With revTPSS, we obtain for P substituting for O (site 2 of 5) in GeSiO4 (C2) (1 in 24) a theoretical largest gap near E_F of 1.634 eV and a theoretical energy gap between occupied and unoccupied states of 1.608 eV.
With PBEsol, we obtain for a cubic InN(110) slab (F-43m) (film thickness 8.8 Å) an E_vac − E_VBM of 5.3 eV.
Calculations on the neutral point defect V_O (site 2 of 3) in orthorhombic WTi3O8 (Cmmm) (24-site supercell) with PBE (remark: doubtful) yield a DOS within ~0.4 eV of E_F of 0.487 states/eV per atom and a spin polarization P close to the Fermi level of 36.20 %.
With PET-OMat-S (machine-learned potential), we obtain for tetragonal Mg2La (I41/amd) a volume per atom of 28 Å³/atom. In the lab, Mg2La (Fd-3m) shows a volume of 28.14 Å³/atom (diffraction).
With GLLB-SC, we obtain for Cd2Hg2MgZnTe6 (C2) an effective mass of electrons of 0.07 m_0.
With LDA, we obtain for a sheet of ZrSn2S6 (C2/m) (2 layers) an E_vac − E_VBM of 6.7 eV.
With PBE, we obtain for orthorhombic CoNiPd2 (Pmm2) a volume per atom of 13 Å³/atom.
Calculations on hexagonal ZrN (P63/mmc) with PBEsol yield a formation energy per atom of -1.6 eV atom⁻¹. Experimentally, ZrN (Fm-3m) has a formation enthalpy of -87 kcal/mol (298 K).
With r2SCAN, we obtain for a fcc Cu(110) slab (film thickness 6.3 Å) (remark: doubtful) a DOS within ~0.2 eV of E_F of 0.328 states/eV per atom.
With vdW-DF-cx, we obtain for the point defect Nb_Zr (site 2 of 2) in tetragonal HfZr3O8 (P-4m2) (1 out of 12) (remark: doubtful: it includes the strain energy of another functional's geometry) a substitutional energy of 3.5 eV.
With r2SCAN, we obtain for the neutral point defect Sn_Cu in trigonal CoCuSn2 (P-3m1) (36-site supercell) a DOS within ~0.4 eV of E_F of 0.549 states/eV per atom.
With revPBE, we obtain for Sr3TiMoO8 (R3m) (remark: doubtful: it includes the strain energy of another functional's geometry) a formation energy per atom of -2.7 eV atom⁻¹.
With PBE, we obtain for wurtzite MgO (P63mc) a volume per atom of 12 Å³/atom. In the lab, MgO (Fm-3m) shows a volume of 9.31 Å³/atom (296 K, diffraction).
Calculations on the point defect O_F in tetragonal AgAuF4 (I4/mcm) (x_O = 6.25%) with LDA yield an a of 5.510 angstrom, a c-axis lattice parameter of 10.47 angstrom, an average distance from the dopant site to its nearest neighbor of 1.922 angstrom and a ΔV_atom/V_atom of -1.629 %.
With PET-OMAD-S (machine-learned potential), we obtain for the point defect Pb_In (next to 6 In and 6 Ti) in hexagonal ZrTiInN (P-6m2) (1 out of 8) a substitutional energy of 0.4 eV.
With PET-OMat-S (machine-learned potential), we obtain for trigonal Zr2VN3 (P-3m1) (remark: without LO-TO splitting) a highest optical phonon frequency at Γ of 516 cm^-1.
Calculations on a rhombohedral CdSnPAs(11-20) slab (R3m) (film thickness 4.2 Å) with LDA (remark: doubtful: it includes the strain energy of another functional's geometry) yield a surface energy of 0.5 J/m^2.
Calculations on triclinic AlGa5P2As4 (P1) with GFN1-xTB (tight binding) yield a volume per atom of 23 Å³/atom.
With revPBE, we obtain for hexagonal NiAg (P-6m2) a ⟨v_F⟩ of 2.858 10⁵ m/s and a highest spin magnetic moment among all atomic sites of 0.431 Bohr magnetons.
Calculations on a tetragonal MoNi(101) slab (P4/mmm) (film thickness 6.4 Å) with PBEsol yield a mean nearest-neighbour distance of 2.560 angstrom, a vertical distance between the film's topmost and bottommost nuclei of 4.168 angstrom and a smallest interatomic separation of 2.554 angstrom.
Calculations on the (010) surface of MnP-type PtGe (Pnma) (5.6 Å film) with PBEsol yield a theoretical energy band gap of 0.0 eV. Experiment gives bulk PtGe (B31, Pnma) a band gap of 0 eV (a metal, no gap).
With PBE, we obtain for a neutral H interstitial in BaEuSi4 (P-3m1) (24-atom cell) a DOS within ~0.4 eV of E_F of 0.674 states/eV per atom, a spin polarization P close to the Fermi level of 49.64 %, a net spin magnetic moment per cell of 27.3 Bohr magnetons and a highest spin magnetic moment among all atomic sites of 6.664 Bohr magnetons.
With PBEsol0, we obtain for the (010) surface of Ag3In2BiO6 (C2/m) (5.1 Å film) a theoretical direct gap E_g,dir of 2.785 eV.
With PBEsol, we obtain for the (100) surface of CoAuSi2 (Pmn21) (3.5 Å film) (remark: doubtful: it includes the strain energy of another functional's geometry) a surface energy of 1.4 J/m^2.